DFT results

| Compound | Space group | Case | Theory | Remark | Top optical phonon [cm-1] | expt. |
|---|---|---|---|---|---|---|
| GeN<sub>8</sub>Si<sub>5</sub> | R-3m, rhombohedral | -0.75% isotropic strain within the (0001) plane | GGA-PBEsol | without LO-TO splitting | 947 | - |
| BiSbSe2Te | - | sheet, -1% biaxial strain in its plane | PET-OMat-S (machine-learned potential) | without LO-TO splitting | 184 | - |
| AlCoCuTi | Pmmm, orthorhombic | - | revPBE | without LO-TO splitting | 340 | - |
| Cd3SeTe2 | P3m1 | - | PBE+D3 | without LO-TO splitting | 182 | - |
| STe<sub>5</sub>Zn<sub>6</sub> | P-4m2, tetragonal | - | PET-MAD-S 1.6 (machine-learned potential) | without LO-TO splitting | 271 | - |
| Ga2BP3 | Imm2 | - | r2SCAN+D4 | without LO-TO splitting | 699 | - |
| BiO<sub>6</sub>ScTi<sub>2</sub> | R3, rhombohedral | - | PET-OMat-S (machine-learned potential) | without LO-TO splitting | 519 | - |
| AsNi<sub>2</sub>SbZn<sub>2</sub> | P4mm, tetragonal | -1.5% [001] uniaxial strain, lateral dimensions fixed | GGA-PBEsol | without LO-TO splitting | 246 | - |
| O<sub>9</sub>TeW<sub>2</sub> | Cmmm, orthorhombic | - | PET-OMat-S (machine-learned potential) | without LO-TO splitting | 985 | - |
| AlMgO<sub>4</sub>Sc | R3m, rhombohedral | - | rigid-ion Morse (force field) | without LO-TO splitting | 796 | AlMgO4Sc (alloy, R-3m): highest zone-centre phonon 840 cm⁻¹ (polarised Raman scattering) |
| AlGa<sub>2</sub>N<sub>4</sub>Y | Pm, monoclinic | - | GGA-PBE | without LO-TO splitting | 752 | - |
| As<sub>2</sub>Ga<sub>5</sub>P<sub>3</sub> | Imm2, orthorhombic | - | GFN1-xTB (tight binding) | without LO-TO splitting | 336 | - |